Computed values

## Rb3YBr6 (rubidium yttrium bromide) (R-3)
HSE03 results
calculated VBM–CBM gap: 5.4 eV

## PbSnTeSe (P21/m), +1.2% shear strain between [100] and [010]
r²SCAN results
average nearest-neighbor distance: 3.052 Å
d_min(Pb–first shell): 3.127 Å
longest Pb bond length in the first coordination shell: 3.235 Å

## copper(II) metavanadate (CuV2O6) (P-1), -0.5% uniaxial strain along [001]
HSEsol results
highest spin magnetic moment among all atomic sites: 0.738 Bohr magnetons
measured: unstrained CuV2O6 (triclinic, P-1): ordered moment 0.7 μB (for Cu, 0 K, powder neutron diffraction with NMR extrapolation)

## lead(II) selenide (PbSe) (P63/mmc)
PET-OMAD-S (machine-learned potential) results
remark: without LO-TO splitting
highest Γ-point phonon frequency: 136 cm⁻¹

## HgSnSe (mercury tin selenide) (Cmme), at 4.5 GPa
GGA-PBEsol results
calculated VBM–CBM gap: 0.0 eV

## WRu2Ga intermetallic (P4/mmm)
GGA-PBEsol results
average DOS within approximately ±0.2 eV of the Fermi level: 0.599 states/eV per atom
⟨vF⟩: 4.904 10⁵ m/s
Voigt–Reuss–Hill shear modulus: 115.0 GPa
E_VRH: 303.2 GPa
elastic stiffness c11: 401.2 GPa
elastic stiffness c12: 192.1 GPa

## NiCo2Pd intermetallic (P4mm)
GGA-PBEsol results
net magnetization: 1.1 μ_B/atom

## Ga2AlPSb2 (P3m1), +2% biaxial strain in the (10-10) plane
PET-OMat-S (machine-learned potential) results
volume: 28 Å³ per atom

## TlSnI3 (R-3)
LDA results
Voigt–Reuss–Hill shear modulus: 2.19 GPa
E_VRH: 6.29 GPa
elastic stiffness c11: 21.89 GPa
elastic stiffness c12: 19.33 GPa
elastic stiffness c13: 14.90 GPa

## Sr2FeO2Cl2 (I4/mmm)
r²SCAN results
net magnetization: 0.5 μ_B/atom

## WO3 (Pm-3m), +2.25% shear strain between [001] and [110]
HISS+SOC results
lowest ω_opt(Γ) (< 0 if imaginary): -297.8 cm⁻¹

## Ga3Al4P6As (R3m), on the lattice of Ga3Al4P6Sb
HSE06 results
calculated lowest direct band-gap energy E_dir: 2.238 eV

## K3Sr3P2Sb (P-62m)
GGA-PBEsol results
remark: doubtful
hole effective mass (harmonic mean over directions): 0.671 m₀

## SrSiSn3 (Fmm2), on the lattice of SrAlSn3
SOGGA11 results
remark: doubtful
average DOS within approximately ±0.2 eV of the Fermi level: 0.402 states/eV per atom

## BeCdZn2S4 (beryllium cadmium zinc sulfide) (I-42m)
B3LYP+SOC results
calculated lowest direct band-gap energy E_dir: 3.580 eV
Voigt–Reuss–Hill shear modulus: 36.06 GPa
E_VRH: 92.23 GPa
elastic stiffness c11: 104.8 GPa
elastic stiffness c12: 54.69 GPa
elastic stiffness c13: 53.45 GPa

## GaAl3N3P (P3m1)
HSE06 results
remark: doubtful: it includes the strain energy of another functional's geometry
formation energy per atom: -0.8 eV atom⁻¹

## Ta2CrFe intermetallic (Fm-3m)
r²SCAN+rVV10 results
average DOS within approximately ±0.2 eV of the Fermi level: 0.303 states/eV per atom
⟨vF⟩: 4.111 10⁵ m/s

## In3GaAl2P2As4 (P1)
r²SCAN results
average distance from In to its 4 nearest neighbors: 2.597 Å

## Sr4N2HBr (R-3m)
r²SCAN results
volume: 22 Å³ per atom

## Pt2Au intermetallic (I4/mmm)
rSCAN results
average DOS within approximately ±0.2 eV of the Fermi level: 1.188 states/eV per atom
⟨vF⟩: 3.720 10⁵ m/s

## RbTl2NbSe4 (rubidium thallium niobium selenide) (I-42m), at 2 GPa
GGA-PBEsol results
remark: without LO-TO splitting
highest Γ-point phonon frequency: 316 cm⁻¹

## PtCoNi2Si2 (platinum cobalt nickel silicide) (P4mm)
HSE06 results
remark: doubtful: a missing or small moment may come from starting with too little spin, or none
average DOS within approximately ±0.2 eV of the Fermi level: 0.338 states/eV per atom

## Cu2HgSnSTe2Se (Cm)
r²SCAN results
remark: without LO-TO splitting
highest Γ-point phonon frequency: 289 cm⁻¹

## PbCd3S4 (lead cadmium sulfide) (Cm), +1% biaxial strain in the (100) plane
MACE-MPA-0 (machine-learned potential) results
remark: without LO-TO splitting
highest Γ-point phonon frequency: 276 cm⁻¹